## LuCoO3 (space group P63cm)
r2SCAN+U results
enthalpy of formation: -2.51 eV atom⁻¹

## MgGaIrO5 (space group P-1)
r²SCAN results
largest site-resolved magnetic moment: 0.72 μB
saturation magnetic polarisation J_s: 0.00 T
magnetic energy difference ΔE = E_other − E_FM (lowest-energy other order): -26.5 meV per magnetic atom

## Al2WO6 (space group P42/mnm)
r²SCAN results
theoretical E_g^dir: 2.01 eV

## Sc4MoN4 (space group I4/mmm)
r²SCAN results
volume: 12.2 Å3/atom

## AgCuRhTiO4 (space group Pm)
r2SCAN+U results
enthalpy of formation: -1.60 eV atom⁻¹

## MnNbS2 (space group R3m)
r²SCAN results
theoretical density: 5.17 g/cm^3
energy above the lowest-energy combination of other phases: 133 meV/atom
cohesion energy: 4.90 eV atom⁻¹
electronic DOS g(E_F): 0.11 per eV per atom

## PdHf2O5 (space group P-1)
r²SCAN results
theoretical density: 9.55 g/cm^3
energy above the lowest-energy combination of other phases: 81 meV/atom
cohesion energy: 6.80 eV atom⁻¹

## Hf2MoO7 (space group P21/c)
r2SCAN+rVV10 results
enthalpy of formation: -3.10 eV atom⁻¹

## IrBe3 (space group Pmmn)
PBEsol results
volume: 9.4 Å3/atom

## MoGe3P5 (space group P-3m1)
r2SCAN+rVV10 results
theoretical density: 4.30 g/cm^3
energy above the lowest-energy combination of other phases: 76 meV/atom
cohesion energy: 4.15 eV atom⁻¹

## XeBr2 (space group Cmmm)
r2SCAN+rVV10 results
enthalpy of formation: 0.02 eV atom⁻¹

## AgBiS (space group Pnma)
r2SCAN+rVV10 results
total magnetic moment per atom: 0.00 μB/atom

## CuNi4Se5 (space group I4/mmm)
r2SCAN+rVV10 results
theoretical density: 6.61 g/cm^3
energy above the lowest-energy combination of other phases: 119 meV/atom
cohesion energy: 3.95 eV atom⁻¹
electronic DOS g(E_F): 0.54 per eV per atom

## MgPdBi2 (space group P3m1)
r2SCAN+rVV10 results
volume: 25.4 Å3/atom

## Tc2ZnSi3 (space group P4mm)
r²SCAN results
theoretical density: 7.35 g/cm^3
energy above the lowest-energy combination of other phases: 25 meV/atom
cohesion energy: 5.12 eV atom⁻¹

## FeRh3Bi12 (space group R-3), (02-21) surface, no spin
LDA results
electron work function: 4.25 eV

## ZrS2 (space group P21/m), no spin
r2SCAN+rVV10 results
theoretical E_g^dir: 1.52 eV

## Tm2OsTe (space group P63/mmc)
PBEsol results
theoretical density: 11.06 g/cm^3
energy above the lowest-energy combination of other phases: 271 meV/atom
electronic DOS g(E_F): 0.63 per eV per atom

## AgAsSe2 (space group R-3m)
r²SCAN results
volume: 21.4 Å3/atom
observed: volume = 22.54 Å³/atom (diffraction)

## Hf4Zr3GeO16 (space group P-42m)
HSE06 results
volume: 10.9 Å3/atom

## CaCoCrWSe6 (space group P1)
r²SCAN results
remark: the magnetic order is undecided
largest site-resolved magnetic moment: 2.98 μB
saturation magnetic polarisation J_s: 0.01 T
magnitude of the spin polarisation of the Fermi-level density of states: 18 %
magnetic energy difference ΔE = E_other − E_FM (lowest-energy other order): -16 meV per magnetic atom

## LiZn2ScS4 (space group P-3m1)
r²SCAN results
shear modulus: 31 GPa
modulus of elasticity in tension: 80 GPa

## Co3NiSb4 (space group P-3m1)
r²SCAN results
enthalpy of formation: -0.08 eV atom⁻¹

## orthorhombic perovskite calcium titanate
DD-r2SCANH results
minimum direct energy gap less the fundamental gap with the dielectric-dependent hybrid DD-r²SCANH: 0.00 eV

## CuMnRhO4 (space group Imma)
r2SCAN+rVV10 results
shear modulus: 55 GPa
modulus of elasticity in tension: 151 GPa

## In2MoO5 (space group Cc)
r2SCAN+U results
volume: 12.6 Å3/atom

## Fe6CN3 (space group R3), without spin polarization
r²SCAN results
enthalpy of formation: 0.39 eV atom⁻¹

## Ti2GeO3 (space group C2/m)
r2SCAN+U results
total magnetic moment per atom: 0.00 μB/atom

## BiOsO4 (space group Pnna)
r²SCAN results
total magnetic moment per atom: 0.00 μB/atom

## aluminum niobate (AlNbO4) (space group P2/c)
r²SCAN results
volume: 10.0 Å3/atom

## TiTa2O7 (space group Imma)
r2SCAN+rVV10 results
total magnetic moment per atom: 0.00 μB/atom

## La2PdSiO6 (space group P1)
r²SCAN results
volume: 14.7 Å3/atom